{"formula": "Mg2CdHg4S7", "sg": "R3m", "xc": "PBEsol", "cell volume per atom [Å^3/atom]": 24.4}
{"formula": "TaCs3S4", "sg": "I-43m", "lab value": "TaCs3S4 (Pnma): volume = 35.46 Å³/atom (153 K, diffraction)", "xc": "HSE06", "cell volume per atom [Å^3/atom]": 38.4}
{"formula": "Ca4Sr2TeSeS4", "sg": "C2", "xc": "PET-MAD-S 1.6 (machine-learned potential)", "cell volume per atom [Å^3/atom]": 26.6}
{"formula": "Ni6Ru3WMo2", "sg": "C2/m", "xc": "vdW-DF2", "cell volume per atom [Å^3/atom]": 13.7}